Computed values

Sb4Se3Te3 in P-1, -1% biaxial strain in the (001) plane
functional: r2SCAN+D3(BJ)
energy relative to the unstrained cell: 1.657 meV/atom
mean in-plane stress, positive in tension: -0.868 GPa

fcc copper
functional: PBEsol
density of states within about 0.2 eV of the Fermi level: 0.296 states/eV per atom
mean Fermi velocity: 10.98 10⁵ m/s
shear modulus (Hill average): 58.77 GPa
Young's modulus (Hill average): 157.6 GPa
elastic constant C11: 205.3 GPa
elastic constant C12: 145.4 GPa
lab value: shear modulus 46 GPa (fcc), Young's modulus 125 GPa (fcc), C11 170 GPa (fcc, single crystal, 298 K), C12 121.4 GPa (fcc)

hexagonal cadmium monosulfide in P6_3/mmc, No. 194
functional: rev-vdW-DF2
calculated smallest direct gap: 0.525 eV
lab value: CdS (hexagonal, P63mc): band gap 2.42 eV

SrAg2ZrSn2 in R3m, +1.6% biaxial strain in the (0001) plane
functional: rev-vdW-DF2
density of states within about 0.2 eV of the Fermi level: 0.210 states/eV per atom
energy relative to the unstrained cell: 4.621 meV/atom
mean in-plane stress, positive in tension: 1.757 GPa

MgHg4S5 in I-4
functional: r²SCAN
lattice constant a: 9.290 Å
lattice constant c: 5.879 Å
density: 6.461 g/cm³
mean distance to the nearest neighbour: 2.507 Å
shortest distance from S to its first shell of neighbours: 2.449 Å
longest distance from S to its first shell of neighbours: 2.576 Å

rock-salt thallium monoiodide, biaxially strained by +1% in the (001) plane
functional: PBE
lowest optical phonon at the zone centre (negative if imaginary): 35.96 cm⁻¹
mean electronic relative permittivity: 5.394
lab value: unstrained TlI (Cmcm): electronic permittivity 7.7 (square of refractive index, labelled sodium D line)

rhombohedral Si7C6Ge in R3m, No. 160
functional: rev-vdW-DF2
formation energy: -0.10 eV/atom

trigonal Mg4As2O9 in P-3, No. 147, P = 8 GPa
functional: PBE
electron effective mass: 0.39 m_e

SnSiGe2 in P3m1, P3m1 order with 17% unlike pairs
functional: GFN1-xTB (tight binding)
volume: 25.6 Å³/atom

tetragonal Pb4SnSe5 in I4/mmm, No. 139, biaxially strained by +2.4% in the (001) plane
functional: PBEsol
volume: 29.2 Å³/atom

rhombohedral Au2AgSn3 in R-3c, No. 167
functional: LDA
remark: doubtful: it includes the strain energy of another functional's geometry
formation energy: -0.16 eV/atom

monoclinic sodium ferrite in C2/m, No. 12, uniaxial strain ∥ [001]: -1%
functional: PBEsol
lattice constant a: 5.334 Å
lattice constant b: 2.955 Å
lattice constant c: 5.530 Å
density: 4.456 g/cm³
mean distance to the nearest neighbour: 2.089 Å
shortest distance from Na to its first shell of neighbours: 2.347 Å
lab value: unstrained NaFeO2 (phase not stated): density 4.05 g/cm³

trigonal InGa3N3Sb in P3m1, No. 156, biaxially strained by -1.5% in the (0001) plane
functional: GFN1-xTB (tight binding)
volume: 15.2 Å³/atom

triclinic InGa3Al2P2As4 in P1, No. 1
functional: PBEsol
volume: 22.7 Å³/atom

cubic LiIrGa2 in Fm-3m, No. 225, biaxially strained by -3% in the (001) plane
functional: r²SCAN
density of states within about 0.2 eV of the Fermi level: 0.357 states/eV per atom
mean Fermi velocity: 8.383 10⁵ m/s
mean in-plane stress, positive in tension: -0.879 GPa

antiperovskite tetracobalt nitride
functional: r2SCAN+rVV10
density of states within about 0.2 eV of the Fermi level: 0.959 states/eV per atom
spin polarisation near the Fermi level: -78.78 %
largest spin moment on one atom: 2.076 μB
lab value: Co4N (Pm-3m): ordered moment 1.75 μB (film, for Co, 17 K, polarised neutron reflectivity at 0.5 T)